Calculated properties

PBEsol run on Al3Ga2PAs4 (#44) (remark: doubtful: it relaxed to a cell whose proportions differ from the given one's by over 8%) finished: calculated E_gap = 1.20 eV
PBEsol run on chalcopyrite silver thioaluminate, substitutional Mo impurity at the Ag site (MoAg), sublattice concentration 1/8 finished: net magnetic moment of the simulation cell (spin only) = 5 μ_B, maximum local spin moment = 2.921 μ_B
PBEsol run on Ni6SnTeSe (I4mm) finished: stiffness matrix element C33 = 192.4 GPa, stiffness matrix element C44 = 61.92 GPa, VRH Poisson's ratio = 0.323, longitudinal sound speed in the polycrystalline material = 4.890 km/s, S-wave velocity of the polycrystalline material = 2.501 km/s, Debye characteristic temperature from elastic data = 345.5 K
HSE06 run on Mg3Ca4H14 (#157), neutral vacant Mg site (VMg), simulation box of 63 atoms finished: calculated largest spacing between adjacent energy levels near the Fermi level = 3.669 eV, calculated ε(lowest unoccupied) − ε(highest occupied) = 3.669 eV
r2SCAN run on NiFeCaSi2 (#119), (1 0 0) surface plane, 11.6 Å thick (remark: doubtful) finished: surface energy γ = 1.53 J/m2
r2SCAN run on Ni3CuSr2Sb4 (#21), substitutional Ag impurity at the Ni site (AgNi) (5-fold site), sublattice concentration 1/9 finished: ΔE_sub = 0.53 eV
TM run on CuAg2Co5 (#156), substitutional Cd impurity at the Ag site (CdAg) (next to 6 Ag and 6 Co), x_Cd = 25% finished: near-Fermi-level density of states (DOS, window half-width ≈ 0.4 eV) = 0.774 states/eV per atom, spin polarisation near the Fermi level = -59.32 %, net magnetic moment of the simulation cell (spin only) = 17.05 μ_B, maximum local spin moment = 1.818 μ_B
HISS run on rubidium copper trichloride (#139), (1 0 0) surface plane, 6.8 Å thick finished: CBM depth below vacuum = 6.17 eV
HISS run on NpSeO5 (#11), freestanding sheet, 1 ML finished: ionization energy = 8.75 eV
r2SCAN run on PdScY (#157), substitutional Ta impurity at the Sc site (TaSc), sublattice concentration 1/9 finished: unit-cell edge length a = 7.050 Å, c-axis lattice parameter = 4.757 Å, mean distance between the dopant and its 12 nearest neighbours = 3.136 Å, relative variation of the volume per atom = -1.038 %
HISS run on MoAl4 (I4/m), (100) surface, 9.8 Å film finished: calculated E_gap = 0.00 eV
r2SCAN+SOC run on RhCsSeS (#160) (remark: doubtful: it includes the strain energy of another functional's geometry) finished: E_mix (ref. CsRhSe2 and CsRhS2, both R-3m) = 5.191 meV atom⁻¹
r2SCAN+SOC run on AlGa2N2P (#44), (1 0 0) surface plane, 6.8 Å thick finished: ionization energy = 5.70 eV
LDA run on MnK2Se2 (#72) (remark: not the ground state) finished: maximum local spin moment = 4.418 μ_B
r2SCAN run on AgNi2Te3 (#164) finished: near-Fermi-level density of states (DOS, window half-width ≈ 0.4 eV) = 0.302 states/eV per atom
PBEsol run on NbCrNi14 (P4/mmm), neutral Nb-on-Ni antisite (site 5 of 5), 32-atom cell (remark: doubtful) finished: net magnetic moment of the simulation cell (spin only) = 2.966 μ_B
HSE06 run on BaB6 (Pm-3m), neutral B interstitial, 28-atom cell, B-rich (remark: doubtful: it includes the strain energy of another functional's geometry) finished: formation energy E_f = 4.03 eV
r2SCAN run on La8Ag2Al (C2/m), (110) surface, 14.8 Å film finished: near-Fermi-level density of states (DOS, window half-width ≈ 0.2 eV) = 1.115 states/eV per atom
r2SCAN run on Sc4PBi3 (#65) finished: unit-cell edge length a = 8.326 Å, b-axis length = 11.69 Å, c-axis lattice parameter = 4.101 Å, D_calc = 6.970 g cm⁻³, mean distance to the closest neighbouring atom = 2.842 Å, mean separation ⟨d⟩ between phosphorus and its 6 closest neighbors = 2.771 Å
LDA run on Co3CsO6 (#12), neutral vacant O site (VO) (site 1 of 2), supercell size: 30 atoms, reference: pure elements (remark: doubtful: it includes the strain energy of another functional's geometry) finished: formation energy E_f = 3.30 eV
MGGAC run on Hf2VN3 (P-3m1), neutral N vacancy (next to 6 Hf), 24-atom cell (remark: doubtful: the run may have ended in a false, metastable or unconverged electronic or spin state) finished: near-Fermi-level density of states (DOS, window half-width ≈ 0.4 eV) = 0.564 states/eV per atom, net magnetic moment of the simulation cell (spin only) = 0.028 μ_B, maximum local spin moment = 0.006 μ_B
HSE06 run on Nb4TaZrN6 (#156), substitutional W impurity at the Nb site (WNb) (site 4 of 4), sublattice concentration 1/16 finished: ΔE_sub = 2.39 eV
HSEsol run on rhombohedral lanthanum iron oxide finished: maximum local spin moment = 4.241 μ_B; vs measured: LaFeO3 (Pnma): ordered moment 4.4 μB (for Fe, at 110 K, by neutron diffraction, on a polycrystal)
r2SCAN run on BaVNiAs2 (I-4m2) (remark: without LO-TO splitting) finished: highest phonon wavenumber at q = 0 (without LO–TO splitting) = 311 cm^-1